Simulation summary

ordered AlAs$_{0.5}$Sb$_{0.5}$ (Pmm2, No. 25)
functional: GGA-PBEsol
lattice parameter a: 4.782 angstrom
b: 5.372 angstrom
lattice parameter c: 3.162 angstrom
ρ: 5.123 g cm⁻³
avg. NN distance r$_{NN}$: 2.687 angstrom

Ge4SSe3 (Pm), at 2 GPa
functional: rev-vdW-DF2
largest Ge–ligand distance in the first coordination shell: 2.591 angstrom
relative volume change: -5.676 %

BiAlS$_3$ (P2$_1$/m, No. 11)
functional: PET-OMat-S (machine-learned potential)
formation energy per atom: -0.67 eV atom⁻¹

Ti$_4$IrAg$_3$ (P4/mmm, No. 123)
functional: GGA-PBEsol
formation energy per atom: -0.14 eV atom⁻¹

AlB2-type ScB2 (P6/mmm)
functional: GGA-PBE
average volume per atom: 10.1 A^3/atom
expt.: volume = 10.08 Å³/atom (diffraction)

PtNiGeSi (P4mm, No. 99), +4.5% (010) biaxial strain
functional: GGA-PBEsol
density of states within about 0.2 eV of the Fermi energy: 0.315 states/eV per atom

GePb$_3$C$_3$Sn (Pmm2, No. 25), uniaxial [100] strain of -1.5%
functional: MACE-MPA-0 (machine-learned potential)
average volume per atom: 20.6 A^3/atom

ordered GaP$_{0.75}$As$_{0.25}$ (R$\bar{3}$m, No. 166)
functional: SevenNet-0 (machine-learned potential)
formation energy per atom: -0.14 eV atom⁻¹

wurtzite indium monoantimonide (P6$_3$mc, No. 186)
functional: LDA
remark: without LO-TO splitting
ω$_{max}$(Γ): 180 cm-1
expt.: InSb (zincblende, F-43m): highest zone-centre phonon = 179.6 cm⁻¹ (300 K, polarized micro-Raman)

MgPb$_3$V$_2$O$_9$ (Cm, No. 8)
functional: r²SCAN
maximum site-projected spin moment: 0.000 Bohr magnetons

HfZrSn$_2$O$_8$ (C2/m, No. 12), same cell size and shape as HfZrTi$_2$O$_8$
functional: WC
calculated E$_{gap}$: 2.39 eV

TaNbTiN$_3$ (Amm2, No. 38)
functional: SCAN
remark: doubtful: it includes the strain energy of another functional's geometry
formation energy per atom: -1.41 eV atom⁻¹

ScInGa2O6 (R3), +0.75% biaxial strain in the (0001) plane
functional: GGA-PBE
average volume per atom: 11.4 A^3/atom

ordered Sn$_{0.5}$Si$_{0.5}$O$_2$ (Pmn2$_1$, No. 31), -0.75% (100) biaxial strain
functional: PET-MAD-S 1.6 (machine-learned potential)
strain-induced change in total energy: 1.481 meV atom⁻¹
mean in-plane stress σ$_∥$ (positive = tensile): -3.306 GPa

Ti$_3$NbO$_8$ (P2/m, No. 10), -3% (100) biaxial strain
functional: GFN1-xTB (tight binding)
calculated E$_{gap}$: 0.00 eV

PdNi$_3$Ge$_4$ (Pm, No. 6), at p = 1.5 GPa
functional: GGA-PBE
average volume per atom: 14.3 A^3/atom